hybrid DFT (HSE06) run on Rb2Sb3 (Fmmm) finished: theoretical minimum vertical gap between the valence and conduction bands = 0.34 eV, theoretical band gap including spin-orbit coupling = 0.33 eV
RPBE run on (100)-oriented monoclinic Ca₈Y₂Ni₁₆GeSi₃ surface (P2₁/c) (remark: on the CaNi side of (100), nearest to Ca and Ni) finished: dissociative adsorption barrier of gas-phase N₂ (RPBE) = 0.09 eV
r2SCAN+rVV10 run on Ba3(O2)7 (C2/m) finished: shear modulus = 10 GPa, Young's modulus = 26 GPa
DFT (r2SCAN) run on (011)-oriented B19 MoIr surface finished: surface formation energy = 2.92 J/m²
DFT (PBEsol) run on orthorhombic Ce₂MnN₃ (Immm) finished: net magnetic moment μ = 0.00 Bohr magnetons per atom
hybrid DFT (HSE06) run on trigonal Mg₃Al₁₄O₂₄ (P3̄m1) finished: theoretical band gap = 6.66 eV
r2SCAN+rVV10 run on GaAl3N4 (Cm) finished: atomic volume = 10.6 A^3/atom
DFT (r2SCAN) run on ilmenite-type CdGeO₃ finished: E_f = -1.63 eV atom⁻¹
DFT (r2SCAN) run on rhombohedral MgTi₆Ru₇ (R3̄) finished: E_f = -0.73 eV atom⁻¹
hybrid DFT (HSE06) run on RaSn2O5 (C2/c) finished: atomic volume = 16.9 A^3/atom
DFT (r2SCAN) run on tetragonal K₃PtO₄ (I4/mmm) finished: atomic volume = 17.6 A^3/atom
r2SCAN+rVV10 run on hexagonal ordered W₀.₅Mo₀.₅Se₂ (P6̄m2) finished: density ρ = 7.98 g/cc, energy relative to competing phases = 1 meV atom⁻¹, atomization energy per atom = 4.89 eV atom⁻¹
DFT (r2SCAN) run on (111)-oriented monoclinic SrBiO₃ surface (P2₁/c) (remark: perhaps lowered by a distortion) finished: surface formation energy = 0.68 J/m²
DFT (r2SCAN) run on LiSrCaMg2ScN4 (P21/m) finished: theoretical band gap = 1.45 eV
r2SCAN+U+rVV10 run on monoclinic VF₄ (C2/c) finished: atomic volume = 12.8 A^3/atom; vs observed: VF4 (P21/c): volume 12.83 Å³/atom (diffraction)
DFT (r2SCAN) run on pyrochlore Cd₂Sb₂O₇ finished: compression modulus = 178 GPa
hybrid DFT (HSE06) run on Pb2HfO6 (Pbcn) finished: theoretical band gap = 2.11 eV
DFT (r2SCAN) run on tetragonal KNi₉Ge₄ (I4/mcm) finished: compression modulus = 153 GPa
DFT (r2SCAN) run on (123̄2)-oriented rhombohedral TiNb₁₅Co₁₆Ge₁₂Si₄ surface (R3m), spin-unpolarized finished: surface formation energy = 2.80 J/m²
r2SCAN+rVV10 run on orthorhombic K₂ZnZrSe₄ (Pmn2₁) finished: E_f = -1.37 eV atom⁻¹
DFT (r2SCAN) run on MnCoPtAl (P4/nmm) finished: maximum on-site magnetic moment = 3.51 Bohr magnetons, volume magnetization μ0M = 1.12 T, spin polarization ratio at the Fermi energy (absolute value) = 80 %, FM stabilisation energy against the most favourable competing order = 61.7 meV per magnetic atom
G0W0@r2SCAN run on rhombohedral LiLuO₂ (R3̄m) finished: minimum direct band gap Eg (G0W0 on r2SCAN) = 7.09 eV, direct QP gap minus fundamental QP gap (G_0W_0 from r2SCAN) = 0.29 eV
HSEsol run on monoclinic Mg₈Zn₃GaSe₁₂ (Cm) finished: theoretical band gap = 1.01 eV
DFT (r2SCAN) run on Mo2Ga3 (P4/m) finished: compression modulus = 170 GPa